Computed values

crystal, symmetry, system, method, atomic volume [Å3/atom], expt.
rock-salt strontium monotelluride, -, -1.2% biaxial strain in the (110) plane, PBEsol, 35.5, -
InGaN2, R-3m, -3% biaxial strain in the (0001) plane, PBEsol, 10.5, -
B2AsBi, P-4m2, -, r2SCAN, 16.9, -
trigonal gallium aluminum phosphide (GaAlP2), P3m1, +2% uniaxial strain along [0001], PBE, 21.2, -
bcc vanadium metal, -, -, AM05, 13.1, volume = 13.88 Å³/atom (diffraction)
β-cobalt monoaluminide, -, -, rSCAN, 11.2, -
AlB2-type VB2, P6/mmm, +0.75% uniaxial strain along [11-20], r2SCAN, 7.8, unstrained VB2 (P6/mmm): volume = 7.82 Å³/atom (diffraction)
Cu, Fm-3m, at 3 GPa, GFN1-xTB (tight binding), 13.5, Cu (Fm-3m) at ambient pressure: volume = 11.81 Å³/atom (diffraction)
Al2SbAs, P-4m2, -, LDA, 25.3, -
hexagonal Li-Ba-Bi compound LiBaBi, P6_3/mmc, -, LDA, 31.2, -
tetragonal gallium aluminum antimonide (GaAlSb2), P-4m2, at 2 GPa, PBEsol+D3(BJ), 27.1, -
tetragonal magnesium zinc oxide (MgZnO2), P-4m2, -, PBEsol, 11.8, -
cubic boron monoarsenide, F-43m, at 5 GPa, PBE, 13.4, BAs (F-43m) at ambient pressure: volume = 13.63 Å³/atom (diffraction)
tetragonal potassium bromoplatinite, P4/mmm, -, PET-OMAD-S (machine-learned potential), 33.1, -
rock-salt TiC, Fm-3m, -, GFN1-xTB (tight binding), 9.8, volume = 10.13 Å³/atom (diffraction)
sulvanite-type copper vanadium selenide, -, -, PBEsol, 21.1, -
hexagonal cadmium monosulfide, P6_3mc, -, PBE+D3, 25.3, CdS (F-43m): volume = 24.81 Å³/atom (diffraction)
tetragonal tungsten niobium silicide (WNbSi4), P4/mmm, -, PBE, 14.2, -
hexagonal titanium(II) selenide, P-6m2, -, PET-MAD-S 1.6 (machine-learned potential), 17.2, TiSe (P63/mmc): volume = 17.06 Å³/atom (diffraction)
hexagonal yttrium gold oxide (YAuO2), P6_3/mmc, -, LDA, 15.7, -
RuAl2, P4/mmm, -, PBEsol, 16.5, -
B1 columbium carbide, -, +0.8% biaxial strain in the (111) plane, r2SCAN, 11.4, unstrained NbC (Fm-3m): volume = 11.16 Å³/atom (diffraction)
tetragonal Ir-Rh-Pt compound Ir2RhPt, I4/mmm, -, PBEsol, 14.1, -
full-Heusler LiRhGa2, -, -, LDA, 13.1, volume = 13.55 Å³/atom (diffraction)